DFT-HSE06 run on WSe2, sheet finished: E_vac − E_CBM = 3.46 eV
HSE06@PBE run on 1T-hafnium(IV) sulfide (P-3m1), 2D slab, 3L finished: E_vac − E_CBM = 4.86 eV
PBE+D4 run on InAs (indium monoarsenide), (110) slab, thickness of about 9 Å, with substitution of the outermost As by Sb finished: E_vac − E_CBM = 3.78 eV
DFT-PBE run on (11-20) wurtzite cadmium monosulfide surface (P63mc), 8.4 Å thin film finished: E_vac − E_CBM = 4.30 eV [experiment: CdS (P63mc): electron affinity = 4.5 eV (n-type)]
DFT (LDA) run on Bi2Te3 (dibismuth tritelluride) (R-3m), 2D slab, 2L finished: E_vac − E_CBM = 4.48 eV [experiment: Bi2Te3 (R-3m): electron affinity = 5.2 eV]
DFT-PBEsol run on HfTiS4 (P2/m), 2D slab, 1 layer thick finished: E_vac − E_CBM = 5.88 eV
DFT-PBEsol run on (010) brookite titanium(IV) oxide surface (Pbca), 13.8 Å thin film finished: E_vac − E_CBM = 5.48 eV [experiment: TiO2 (phase not stated): electron affinity = 4.2 eV (approximate, solar cell photoanode)]
optB86b-vdW run on (11-20) ferroelectric lithium metaniobate surface, 10.1 Å thin film finished: E_vac − E_CBM = 4.00 eV [experiment: LiNbO3 (R3c): electron affinity = 1.5 eV]
DFT (LDA) run on (11-20) ScAlN2 surface (P3m1), 5.0 Å thin film finished: E_vac − E_CBM = 2.81 eV
revTPSS run on MgO (magnesium monoxide), (110) surface plane, 10.5 Å thin film finished: E_vac − E_CBM = 2.40 eV [experiment: MgO (Fm-3m): electron affinity = 1 eV]
DFT-PBEsol run on (0001) alpha-quartz silicon(IV) oxide surface, 10.9 Å thin film finished: E_vac − E_CBM = 4.62 eV [experiment: SiO2 (phase not stated): electron affinity = 0.9 eV]
DFT (LDA) run on (100) beta-gallium sesquioxide surface (C2/m), 17.7 Å thin film finished: E_vac − E_CBM = 4.92 eV [experiment: electron affinity = 4 eV (single crystal, (100) face, photoemission spectroscopy)]
PBE+D3 run on (10-10) layered hexagonal aluminium nitride surface, 14.3 Å thin film finished: E_vac − E_CBM = 2.85 eV [experiment: AlN (phase not stated): electron affinity = 1.9 eV (clean surface, approximate)]
DFT (LDA) run on (100) PbSnSe2 surface (P4/nmm), 8.7 Å thin film finished: E_vac − E_CBM = 4.00 eV
HSE06@PBE run on (10-10) NaLaTe2 surface (R-3m), 6.6 Å thin film finished: E_vac − E_CBM = 2.49 eV
DFT-r2SCAN run on (110) half-Heusler TiNiSi surface, 3.9 Å thin film finished: E_vac − E_CBM = 3.96 eV